Bi2KO6Sc (space group R3, no. 146) by DFT-PBEsol → hole mass (harmonic mean over directions) 1.073 m_e, shear modulus (Hill average) 44.15 GPa, Young's modulus (Hill average) 116.5 GPa, elastic constant C11 192.5 GPa, elastic constant C12 102.7 GPa
Fe3Ge (space group Pm-3m), -1% uniaxial strain along [001] by WC → net moment 1.54 μB per atom [measured: unstrained Fe3Ge (Pm-3m): net moment 1.65 μB/atom (by magnetisation measurements)]
BaBiK (space group F-43m, no. 216) by SOGGA → shear modulus (Hill average) 8.59 GPa, Young's modulus (Hill average) 22.40 GPa, elastic constant C11 33.19 GPa, elastic constant C12 11.87 GPa, elastic constant C44 7.44 GPa
CrV8 (space group I4/mmm, no. 139) by DFT-PBEsol → volume 12.7 Å³ per atom
AuScO2 (space group R-3m) by DFT (r2SCAN) → volume 13.8 Å³ per atom
BaLaPSe (space group R3m, no. 160) by DFT (r2SCAN) → mean electron mass 0.38 electron masses
Zr3S2Se2Te2 (space group P-3m1), P-3m1 order with 0% unlike pairs by TM → density of states within about 0.4 eV of the Fermi level 0.260 states/eV per atom
Al2Ru (space group I4/mmm, no. 139), uniaxial [001] strain of +1% by WC → volume 13.8 Å³ per atom
Al6CoNi3Pt2 (space group Amm2, no. 38) by PBEsol+SOC → net moment 0.04 μB per atom
Ba2Ca2Zn2AsPBi2 (space group Cm), on the lattice of Ba2Ca2Cd2AsPBi2 by DFT-PBEsol (remark: doubtful: the gap is so narrow that the bands may be crossed or inverted) → calculated band gap 0.12 eV
niobium arsenide (space group I4_1md, no. 109), strained +2.25% in shear between [100] and [001] by r2SCAN+D3(BJ)-ATM+SOC → energy relative to the unstrained cell 2.241 meV/atom, shear stress 1.920 GPa
GeInMn (space group I4mm, no. 107), lattice fixed to that of MnAlGe by PBEsol+DMFT → largest lasting moment of a d shell in the paramagnet 0.211 μB, largest instantaneous moment of a d shell 1.850 μB
F6SnTi (space group Fm-3m, no. 225) by MGGAC → calculated band gap 2.55 eV
AsCuGeSe (space group R3m, no. 160) by hybrid DFT (HSE06) (remark: doubtful: it includes the strain energy of another functional's geometry) → energy of formation -0.23 eV per atom
Zn4SeTe2S (space group Cm), -0.8% uniaxial strain along [001] by SG4 → mean electron mass 0.12 electron masses
Hf3PtSe8 (space group P-3m1, no. 164), -3% (0001) biaxial strain by r2SCAN+D3(BJ) → energy relative to the unstrained cell 23.23 meV/atom, mean in-plane stress, positive in tension -5.264 GPa